1T-SnSe2 by PBE+D3(BJ) → V/N 26 Å³/atom; vs observed: volume = 25.74 Å³/atom (diffraction)
rhombohedral ordered Ga0.5Al1.5O3 in #146, -1% [11-20] uniaxial strain by PET-OMAD-S (machine-learned potential) → V/N 9 Å³/atom
monoclinic CsCdI2Br in #5 by PBE+SOC → V/N 41 Å³/atom
trigonal InVC2 in #156, P3m1 configuration, 20% heteroatomic pairs by SevenNet-l3i5 (machine-learned potential) → V/N 14 Å³/atom
Ag in Fm-3m, +3% uniaxial strain along [110] by r²SCAN → V/N 17 Å³/atom; vs observed: unstrained Ag (Fm-3m): volume = 16.87 Å³/atom (diffraction)
trigonal Al3P2As in #156, -3.6% (0001) biaxial strain by PW91 → V/N 21 Å³/atom
cubic Rb2NiF6 in #225 by PBE → V/N 18 Å³/atom; vs observed: volume = 16.83 Å³/atom (diffraction)
Co2AuCu3Sn6 in P312, +1.2% uniaxial strain along [11-20] by PBEsol → V/N 18 Å³/atom
tetragonal TiTa2N3 in #139 by PBEsol → V/N 10 Å³/atom
trigonal TiCoNi2Al2 in #156, +2% (0001) biaxial strain by PBEsol → V/N 12 Å³/atom
cubic NiFe in #221, under 7.5 GPa by PET-OMat-S (machine-learned potential) → V/N 11 Å³/atom; vs observed: NiFe (P4/mmm) at ambient pressure: volume = 11.49 Å³/atom (diffraction)
ZrSiC2 in P63mc by PET-OMat-S+D3(BJ) (machine-learned potential) → V/N 13 Å³/atom
SrPtAs in P63/mmc, -1.2% uniaxial strain along [1-100] by r²SCAN → V/N 24 Å³/atom
Heusler TiFe2Sn in Fm-3m by LDA → V/N 13 Å³/atom; vs observed: volume = 13.96 Å³/atom (diffraction)
rhombohedral ordered Sn0.25Si0.25Ge0.5 in #160 by PBE → V/N 26 Å³/atom
trigonal Li2HfN2 in #164 by MS2 → V/N 10 Å³/atom